HSE06+D3(BJ) predicts that titanium vanadium tin sulfide (TiV2SnS8) (#10) has a calculated band gap of 0.00 eV.

WC gives intermetallic BaPd2Al (#59) a calculated band gap of 0.00 eV.

HSE06 gives Mg3ZnGe4As8 (#1) a calculated band gap of 1.26 eV.

Experimentally, BiO2 (C2/c) has an optical gap of 2.0 eV (monoclinic, powder, UV-Vis diffuse reflectance). r2SCAN gives bismuth oxide (BiO2) (#15) a calculated band gap of 1.64 eV.

In experiments on Ba2LaBiO6 (phase not stated), the optical gap is 1.77 eV (powder, square-root (indirect-type) extrapolation, diffuse reflectance). HSE06 gives barium lanthanum bismuth oxide (Ba2LaBiO6) (#148) a calculated band gap of 3.82 eV.

HSE06 predicts that TlGaAl3As5 (Imm2) has a calculated band gap of 1.31 eV.

HSE06 gives Sc4BiSb3Te4 (I4mm) a calculated band gap of 0.00 eV.

BEEF-vdW gives ruthenium tungsten nitride (RuWN) (#74) a calculated band gap of 0.00 eV.

HSE06 gives scheelite-type PbMoO4 (under 6 GPa pressure) a calculated band gap of 3.28 eV.

HSE06+D3(BJ) predicts that Po3SeS5 (P1) has a calculated band gap of 1.40 eV.

As measured, MgTe (F-43m) has a band gap of 3.5 eV (quoted in the Experimental column of Table 1). evGW0@r²SCAN predicts that magnesium telluride (MgTe) (#216) has a calculated band gap of 3.96 eV.

HSE06 gives silver cadmium aluminum sulfide (AgCd2AlS4) (#121) (same cell size and shape as AgHg2AlS4) a calculated band gap of 2.45 eV.

TPSSh gives RbLiMgS2 (I-4m2) a calculated band gap of 4.20 eV.

r²SCAN+SOC predicts that intermetallic Au3Cu5 (#65) (under 3 GPa pressure) has a calculated band gap of 0.00 eV.

rev-vdW-DF2 predicts that ScAu2Cd (Fm-3m) (on the lattice of CeAu2Cd) has a calculated band gap of 0.00 eV.

As measured, CdAs2 (I4122) has a band gap of 0.99 eV (300 K, optical absorption). GLLB-SC gives CdAs2 (I4122) a calculated band gap of 0.50 eV.

DD-r²SCANH predicts that AgTlGeF6 (#149) (-4.5% biaxial (0001) strain at constant perpendicular cell length) has a calculated band gap of 7.14 eV.

LDA (VWN) predicts that ordered BeS0.5Se0.5 (#122) has a calculated band gap of 2.64 eV.

r2SCAN predicts that intermetallic Y2Fe2Ga (#71) has a calculated band gap of 0.00 eV.

HSE06+D3(BJ) gives TiNBr (#166) (same cell size and shape as ZrNBr) a calculated band gap of 1.88 eV.

HSE06 predicts that 3R-CuInO2 (shear strain of +1.2% between the [0001] and [1-100] directions) has a calculated band gap of 1.70 eV.

HSE06 predicts that ZrMoSe3Te (P3m1) (+1% biaxial strain in the (0001) plane) has a calculated band gap of 0.00 eV.

WC predicts that Sc4PdAg3 (P4/mmm) has a calculated band gap of 0.00 eV.

HSE06 gives yttrium scandium indium nitride (YSc2InN4) (#47) (+0.75% equibiaxial strain in (010)) a calculated band gap of 1.74 eV.

r²SCAN+D3(BJ) predicts that SeO2 (P42/mbc) (-2% biaxial strain in the (001) plane) has a calculated band gap of 3.98 eV.

HSE12s predicts that strontium nickel tin silicide (SrNiSn2Si) (#107) has a calculated band gap of 0.00 eV.

Experiment gives V (Im-3m) a band gap of 0 eV (a metal, no gap). r2SCAN gives V (#191) a calculated band gap of 0.00 eV.

As measured, unstrained As2S2Se (amorphous) has an optical gap of 1.79 eV (298 K, glass; edge at 15% transmission, 0.178 cm thick (absorption about 8 cm-1), optical transmission). HSE06+D3 predicts that As2S2Se (#166) (same cell size and shape as Sb2S2Se) has a calculated band gap of 0.78 eV.

HSE06 predicts that barium strontium indium oxide (BaSr2In4O9) (#155) has a calculated band gap of 3.00 eV.

HSE06 gives calcium aluminum arsenide (Ca3Al2As4) (#15) (-2.4% equibiaxial strain in (010)) a calculated band gap of 1.60 eV.

HSE06 predicts that B19 VPt (uniaxial strain ∥ [001]: +4.5%) has a calculated band gap of 0.00 eV.

DSH predicts that CsAcSeTe (#160) (uniaxial strain ∥ [0001]: -1.6%) has a calculated band gap of 3.38 eV.